DFT results

Compound & Symmetry & Case & experiment & Method & Remark & Result \\
\hline
ordered In0.25Ga0.75Se0.5S0.5 & P3m1 & - & - & PBE0@PBE & - & calculated largest energy gap near the Fermi level 2.339 eV; calculated E_gap (HOMO-LUMO) 2.339 eV \\
ordered Ge0.25Si0.75O2 & Immm & substitutional iron impurity at the silicon site (site 1 of 2), 1 in 9 & - & HSE06 hybrid DFT & doubtful & calculated largest energy gap near the Fermi level 2.098 eV \\
ZnO & P63mc & - & ZnO (hexagonal, P63mc): band gap = 3.35 eV & revPBE & - & calculated largest energy gap near the Fermi level 0.776 eV; calculated E_gap (HOMO-LUMO) 0.776 eV \\
ordered MgS0.5Te0.5 & Cm & substitutional chlorine impurity at the tellurium site, under +2.4% of biaxial strain in the (11-20) plane (on the ordered crystal's own axes), 1 in 8 & - & DFT (PBE) & doubtful: the moment doesn't fit the electron count, so bands are partly filled on this k-mesh & calculated largest energy gap near the Fermi level 1.431 eV; calculated E_gap (HOMO-LUMO) 0.000 eV \\
theta-aluminum(III) oxide & - & neutral native oxygen interstitial, 30-atom cell & undoped Al2O3 (θ, C2/m): band gap = 7.4 eV & HSE06@PBE & - & calculated largest energy gap near the Fermi level 5.824 eV; calculated E_gap (HOMO-LUMO) 5.824 eV \\
LiBSiO4 & I-4 & - & - & HSE06@PBE & - & calculated largest energy gap near the Fermi level 8.476 eV; calculated E_gap (HOMO-LUMO) 8.476 eV \\
ordered Mg0.375Zn0.625S0.5Se0.5 & Pm & neutral oxygen interstitial, 32-atom cell & - & revTPSS & - & calculated largest energy gap near the Fermi level 1.930 eV; calculated E_gap (HOMO-LUMO) 1.930 eV \\
ZrO2 & P42/nmc & - & band gap = 5.78 eV (tetragonal, direct) & DFT (PBEsol) & - & calculated largest energy gap near the Fermi level 3.970 eV; calculated E_gap (HOMO-LUMO) 3.970 eV \\
SnGeSiN4 & Pm & neutral germanium-on-tin antisite (site 1 of 2), 28-atom cell & - & HSE06@PBE & - & calculated largest energy gap near the Fermi level 3.103 eV; calculated E_gap (HOMO-LUMO) 3.103 eV \\
BN & - & C substituting for N in a sheet, 1 in 16 & - & DFT (PBEsol) & - & calculated largest energy gap near the Fermi level 3.515 eV; calculated E_gap (HOMO-LUMO) 0.557 eV \\
Janus SnSSe & P3m1 & - & SnSSe (alloy, P-3m1): band gap = 1.59 eV (nanostructure, diffuse reflectance) & PBE+D3(BJ) & - & calculated largest energy gap near the Fermi level 0.792 eV; calculated E_gap (HOMO-LUMO) 0.792 eV \\
zinc-blende gallium mononitride & - & - & band gap = 3.23 eV (zincblende, direct, modulated photoreflectance) & HSE06@PBE & - & calculated largest energy gap near the Fermi level 3.028 eV; calculated E_gap (HOMO-LUMO) 3.028 eV \\
ordered GaTe0.25Se0.75 & P3m1 & - & - & HSE03 & - & calculated largest energy gap near the Fermi level 1.064 eV; calculated E_gap (HOMO-LUMO) 1.064 eV \\
Al2CS & R3m & - & - & HSE06 hybrid DFT & - & calculated largest energy gap near the Fermi level 1.698 eV; calculated E_gap (HOMO-LUMO) 1.698 eV \\
ordered AlSe0.625S0.375 & Pm & substitutional germanium impurity at the aluminum site (site 7 of 8), 1 in 16 & - & r2SCAN+rVV10 & - & calculated largest energy gap near the Fermi level 1.204 eV; calculated E_gap (HOMO-LUMO) 0.000 eV \\
ordered Ga0.8Al0.2P & Imm2 & neutral phosphorus vacancy (next to 2 Al and 2 Ga), 30-atom cell & - & DFT-LDA & - & calculated largest energy gap near the Fermi level 0.547 eV; calculated E_gap (HOMO-LUMO) 0.000 eV \\
GaAl2F9 (gallium aluminum fluoride) & Cmmm & substitutional chlorine impurity at the fluorine site (site 4 of 4), 1 in 18 & - & HSE06@PBE & - & calculated largest energy gap near the Fermi level 6.176 eV; calculated E_gap (HOMO-LUMO) 6.176 eV \\
Cs2FCl & R-3m & neutral fluorine vacancy, under -1.2% of biaxial strain in the (0001) plane (on the ordered crystal's own axes), 28-atom cell & - & DFT-LDA & - & calculated largest energy gap near the Fermi level 4.190 eV; calculated E_gap (HOMO-LUMO) 0.000 eV \\
stishovite (SiO2) & P42/mnm & - & optical gap = 8.75 eV (single crystal, 290 K, optical absorption threshold) & HSE06@PBE & - & calculated largest energy gap near the Fermi level 7.853 eV; calculated E_gap (HOMO-LUMO) 7.853 eV \\
Ga4Se3S & Pm & I substituting for Se (site 3 of 3), 1 in 12 & - & PBE+D3(BJ) & - & calculated largest energy gap near the Fermi level 0.831 eV; calculated E_gap (HOMO-LUMO) 0.000 eV \\
CdZn2S3 (cadmium zinc sulfide) & I-4m2 & neutral sulfur vacancy (next to 4 Zn), 30-atom cell & - & r2SCAN meta-GGA & - & calculated largest energy gap near the Fermi level 2.226 eV; calculated E_gap (HOMO-LUMO) 2.226 eV \\
WTeO6 & R-3 & under +1% of biaxial strain in the (0001) plane (on the ordered crystal's own axes) & - & DFT-LDA & - & calculated largest energy gap near the Fermi level 1.474 eV; calculated E_gap (HOMO-LUMO) 1.474 eV \\
ordered Ba0.5Ca0.5TiO3 & Amm2 & - & - & HSE06 hybrid DFT & - & calculated largest energy gap near the Fermi level 3.678 eV; calculated E_gap (HOMO-LUMO) 3.678 eV \\
β-trisilicon tetranitride & P63/m & substitutional indium impurity at the silicon site, 1 in 12 & undoped Si3N4 (c (cubic), Fd-3m): band gap = 4.8 eV & HSE06 hybrid DFT & doubtful: the moment doesn't fit the electron count, so bands are partly filled on this k-mesh & calculated largest energy gap near the Fermi level 4.921 eV; calculated E_gap (HOMO-LUMO) 0.000 eV; cell spin magnetic moment 0.742 Bohr magnetons; maximum atom-resolved spin moment 0.253 Bohr magnetons \\
rhombohedral CrCl3 & R-3 & Co substituting for Cr, 1 in 8 & undoped CrCl3 (R-3): optical gap = 1.76 eV (single crystal, low-temperature absorbance) & r2SCAN+rVV10 & doubtful & calculated largest energy gap near the Fermi level 1.534 eV \\
ZnLi2OSe & P4/mmm & - & - & DFT (PBE) & - & calculated largest energy gap near the Fermi level 0.221 eV; calculated E_gap (HOMO-LUMO) 0.221 eV \\
ordered Ga0.5Al0.5P0.5Sb0.5 & P3m1 & neutral antimony-on-phosphorus antisite, 36-atom cell & - & PBEsol0 & - & calculated largest energy gap near the Fermi level 1.034 eV; calculated E_gap (HOMO-LUMO) 1.034 eV \\
MoSeS (molybdenum sulfoselenide) & C2/m & substitutional chlorine impurity at the sulfur site (site 2 of 2), 1 in 8 & MoSeS (P3m1): optical gap = 1.78 eV (film, 1 layer, 0 K, photoluminescence of the neutral exciton) & DFT-LDA & - & calculated largest energy gap near the Fermi level 0.517 eV; calculated E_gap (HOMO-LUMO) 0.000 eV \\
ordered IrCl1.5Br1.5 & Pm & substitutional selenium impurity at the chlorine site (site 6 of 6), 1 in 12 & - & PBE0@PBE & doubtful & calculated largest energy gap near the Fermi level 2.196 eV \\
ordered W0.75Mo0.25Se2 & P-6m2 & neutral selenium vacancy (site 4 of 4), 36-atom cell & - & HSE06@PBE & doubtful & calculated largest energy gap near the Fermi level 0.749 eV \\
ordered Cd0.8Hg0.2Te & I-4 & substitutional indium impurity at the cadmium site, 1 in 12 & undoped Cd0.8Hg0.2Te (alloy, F-43m): band gap = 1.05 eV (300 K, optical transmission) & PBE+D4 & - & calculated largest energy gap near the Fermi level 0.310 eV; calculated E_gap (HOMO-LUMO) 0.000 eV \\
ordered Ge0.125Si0.875 & Pm & substitutional arsenic impurity at the germanium site, 1 in 4 & - & r2SCAN meta-GGA & - & calculated largest energy gap near the Fermi level 0.447 eV; calculated E_gap (HOMO-LUMO) 0.000 eV \\